1. Mo2WTaP4 (space group No. 25): r2SCAN volume per atom 14.8 Å³/atom
2. TiSnSe4 (space group No. 82): SevenNet-0+D3(BJ) (machine-learned potential) (remark: doubtful: it relaxed to a cell whose proportions differ from the given one's by over 8%) volume per atom 26.6 Å³/atom
3. ordered Al0.5Ga0.5P (space group No. 115), (1,1) superlattice: revPBE volume per atom 21.5 Å³/atom
4. Zr2TiHfN4 (space group No. 187), (2,2) superlattice: PBE volume per atom 11.4 Å³/atom
5. Pb3CdSe4 (space group R-3m): PBE volume per atom 28.7 Å³/atom
6. FeB (space group Pnma): MACE-MPA-0 (machine-learned potential) volume per atom 7.8 Å³/atom [lab value: volume = 8.23 Å³/atom (300 K, diffraction)]
7. WMoGe2Si2 (space group No. 12), (2,2) superlattice: LDA volume per atom 13.9 Å³/atom
8. BaCaNCl (space group R3m): PBE volume per atom 23.4 Å³/atom
9. LiInO (space group No. 123): MACE-MPA-0 (machine-learned potential) volume per atom 13.6 Å³/atom
10. TaCuS2 (space group P63mc): MACE-MPA-0 (machine-learned potential) volume per atom 16.5 Å³/atom
11. Hg2Cd2SeSTe2 (space group No. 25), (1,1) superlattice: PET-OMat-S (machine-learned potential) volume per atom 32.4 Å³/atom
12. PtPdGeSi (space group Pm): PBEsol volume per atom 15.4 Å³/atom